With r2SCAN+D3(BJ), we obtain for S substituting for Te (site 5 of 7) in HfZr3SeTe7 [Pm] (1 in 14) a cell length a of 6.812 Å, a lattice parameter b of 3.935 Å, a c of 13.39 Å, a mean distance between the dopant and its 3 nearest neighbours of 2.556 Å and a change in cell volume per atom of -1.294 %.
Calculations on HfSnPtS₆ [No. 149] with rVV10 yield a hole effective mass (harmonic mean over directions) of 0.739 m_0, a C11 of 72.55 GPa, a C12 of 74.36 GPa, a C13 of 16.25 GPa and a C33 of 32.54 GPa.
With r²SCAN, we obtain for a V_Si⁰ center in MgZrSi₂O₇ [No. 5] (33-atom cell, from the pure elements) a defect formation energy of 15.22 eV.
Calculations on Ag₆Cu₅Al [No. 38] with r²SCAN yield a density of electronic states g(E) within roughly 0.4 eV on either side of the Fermi level of 0.301 states/eV per atom.
Calculations on a neutral Ni vacancy (3-fold site) in Fe3Ni20B6 [Fm-3m] (29-atom cell, from the pure elements) with GGA-PBEsol yield a defect formation energy of 1.97 eV.
With r²SCAN, we obtain for Cd substituting for Pd in TaPd [P4/nmm] (1 in 16) a density of electronic states g(E) within roughly 0.4 eV on either side of the Fermi level of 0.629 states/eV per atom.
With GGA-PBEsol, we obtain for Sc4Co [I4/m] a cell length a of 7.912 Å, a c of 3.201 Å, a density ρ of 3.957 g/cm3, an average nearest-neighbor distance ⟨dNN⟩ of 2.664 Å and a separation of the closest pair of atoms of 2.664 Å.
With HSE12s, we obtain for V6CrMo4In [Imm2] a density of electronic states g(E) within roughly 0.4 eV on either side of the Fermi level of 0.618 states/eV per atom.
With BLYP, we obtain for the (101̄1) face of Sr₂P [No. 166] (11.2 Å film) a density of electronic states g(E) within roughly 0.2 eV on either side of the Fermi level of 0.515 states/eV per atom.
With r²SCAN, we obtain for the (112̄0) face of LiTaO₂ [No. 194] (4.3 Å film) an average nearest-neighbor distance ⟨dNN⟩ of 1.926 Å, a slab thickness between the outermost nuclei of 2.917 Å and a separation of the closest pair of atoms of 1.900 Å.
With r2SCAN+rVV10, we obtain for an Oᵢ⁰ center in ZrSSe [No. 186] (24-atom cell) a computed widest DOS gap near the Fermi level EF of 1.018 eV and a computed gap between the highest occupied and lowest unoccupied levels of 1.018 eV. As measured, undoped ZrSSe (alloy, P-3m1) has a band gap of 1.32 eV (optical absorption).
Calculations on Mo₃Al₈ [No. 12] with WC yield a density of electronic states g(E) within roughly 0.4 eV on either side of the Fermi level of 0.209 states/eV per atom.